First-principles data

DFT-LDA predicts that Zr2ReRh (P4/mmm) (remark: doubtful: it includes the strain energy of another functional's geometry) has a formation energy per atom of -0.6 eV/atom. vdW-DF predicts that Cu5Ag (P-6m2, #187) has a volume of 14 Å^3/atom. r2SCAN meta-GGA gives Cs2SiGeH6 (Pm, #6) (in the unit cell of Rb2SiGeH6) a ⟨dNN⟩ of 1.846 angstrom and a mean distance d_avg of the 9 nearest atoms from the Cs site of 3.016 angstrom. SevenNet-l3i5 (machine-learned potential) gives BaAgPSe3 (P21/m, #11) a formation energy per atom of -0.7 eV/atom. SCAN gives Zr6AlSn (P4/mmm, #123) (remark: doubtful: it includes the strain energy of another functional's geometry) a formation energy per atom of -0.4 eV/atom. HISS gives MoRu2Cu (P4/mmm, #123) a computed electronic band gap of 0.0 eV. WC gives Pd4CuAl3 (P4/mmm, #123) (remark: doubtful: it includes the strain energy of another functional's geometry) a formation energy per atom of -0.7 eV/atom. r2SCAN meta-GGA predicts that Ag2TlGaSSe3 (P1) has a density ρ of 6.046 g/cc, a ⟨dNN⟩ of 2.437 angstrom, an a of 5.974 angstrom, a b-axis lattice constant of 6.069 angstrom, a length of lattice vector c of 7.130 angstrom and a mean distance d_avg of the 4 nearest atoms from the Tl site of 2.660 angstrom. DFT-LDA predicts that Ba3Sc2Cu2O5Te2 (I4/mmm) has an electron band mass of 0.34 m_e. HSE06 hybrid DFT gives CsZnAs (P-6m2) a K0 of 35 GPa. HSE06 hybrid DFT predicts that Ca6ZrSe8 (Fm-3m) (-1.5% biaxial strain in the (001) plane) has a computed electronic band gap of 2.5 eV. LDA (VWN) gives YZn2Ga2 (I4/mmm) (at 1.5 GPa) a mean density of states in a window of roughly ±0.2 eV centred on EF of 0.255 states/eV per atom. r2SCAN meta-GGA gives Y3C (R-3m) a volume of 26 Å^3/atom. HSE06 hybrid DFT predicts that Li3SO4F (P-43m, #215) has a formation energy per atom of -2.1 eV/atom. r2SCAN+D3(BJ)-ATM predicts that alpha-quartz silicon dioxide has a formation energy per atom of -3.0 eV/atom. In experiments on it, the formation enthalpy is -910.7 kJ/mol, or -3.1463 eV/atom (α-quartz, 298 K). DFT (PBEsol) predicts that tungsten diselenide (P42/mnm, #136) has a computed electronic band gap of 0.0 eV. In the lab, WSe2 (2H) shows a band gap of 1.2 eV (indirect, bulk). TM gives strontia (P63/mmc, #194) (starting prototype: wurtzite) a volume of 20 Å^3/atom. In experiments on SrO (Fm-3m), the volume is 17.18 Å³/atom (diffraction). r2SCAN+SOC gives cotunnite HfO2 (Pnma) (+2.4% biaxial strain in the (001) plane, other dimensions held) an energy relative to the unstrained structure of 19.58 meV atom⁻¹ and an avg. in-plane stress (+ = tension) of 12.40 GPa. vdW-DF-cx gives VRh (Cmmm, #65) a mean density of states in a window of roughly ±0.2 eV centred on EF of 0.761 states/eV per atom and an average band velocity magnitude at EF of 2.735 10⁵ m/s. PET-MAD-S 1.6 (machine-learned potential) gives CdZn4S4Te (R3m) an elastic stiffness coefficient c44 of 22.77 GPa, a Poisson's ratio (Hill) of 0.315, a polycrystalline longitudinal sound velocity of 4.618 km s⁻¹, an isotropic aggregate VS of 2.398 km s⁻¹ and a Debye temperature from elastic constants of 283.5 K. DFT (PBEsol) predicts that Y2S2Te (P-3m1, #164) has a formation energy per atom of -1.9 eV/atom. HSE06 hybrid DFT predicts that Ca4Mg (I4/m, #87) has an elastic stiffness coefficient c33 of 34.19 GPa, an elastic stiffness coefficient c44 of 15.78 GPa, a Poisson's ratio (Hill) of 0.312, a polycrystalline longitudinal sound velocity of 4.415 km s⁻¹, an isotropic aggregate VS of 2.306 km s⁻¹ and a Debye temperature from elastic constants of 225.8 K. HSE06 hybrid DFT predicts that LaRh2Si2N (I4/mmm, #139) has a K0 of 183 GPa. SevenNet-0 (machine-learned potential) predicts that LuHfSbO6 (P312) has a volume of 13 Å^3/atom. DFT-LDA gives Nb3CrC4 (Pm-3m) a volume of 10 Å^3/atom. PBEsol+DMFT gives TaNi2Al (P4/mmm, #123) a computed electronic band gap of 0.0 eV. As measured, TaNi2Al (Heusler, Fm-3m) has a band gap of 0 eV (a metal, no gap). DFT-LDA predicts that LaAuAs (P63/mmc, #194) has a formation energy per atom of -1.0 eV/atom. optPBE-vdW predicts that Ag2Al2Se3S (C2) has an energy of mixing ΔE_mix (reference states: AgAlSe2 and AgAlS2, both in space group I-42d) of 3.138 meV atom⁻¹. WC predicts that YScCuAg (P4mm, #99) (in the unit cell of YScAuAg) has a mean density of states in a window of roughly ±0.2 eV centred on EF of 0.742 states/eV per atom and an average band velocity magnitude at EF of 3.929 10⁵ m/s. DFT-LDA predicts that LuY2Cu (P4/mmm, #123) has a formation energy per atom of -0.1 eV/atom. r2SCAN meta-GGA gives GaTaSe4 (P2/c, #13) a lowest ω_opt(Γ) (< 0 if imaginary) of -58.99 cm^-1. r2SCAN meta-GGA gives Hf2Pd3Ag (P4mm) a phonon-limited basal-plane resistivity at 300 K of 7.965 micro-ohm cm, a ρph(300 K) along c of 12.39 micro-ohm cm, an EPC constant λ of 0.135 and a mean free path of electrons at 300 K of 20.82 nm.